Crystal	Symmetry	Case	Functional	Result	experiment
cubic gallium monophosphide	-	under biaxial strain of +1.6% in the (001) plane	PBEsol	mean lattice thermal conductivity at 300 K 94.54 W/(m K); lattice thermal conductivity across the c axis at 300 K 96.29 W/(m K); lattice thermal conductivity along the c axis at 300 K 91.05 W/(m K); mean lattice thermal conductivity at 300 K with a single isotope of each element 104.0 W/(m K)	unstrained GaP (F-43m): thermal conductivity 75 W/(m K) (300 K), thermal conductivity 0.8 W/(cm K), thermal conductivity 100 W/(m K) (300 K)
BeTe	F-43m	-	PET-OMAD-S (machine-learned potential)	mean lattice thermal conductivity at 300 K 89.32 W/(m K); mean lattice thermal conductivity at 300 K with a single isotope of each element 174.1 W/(m K)	-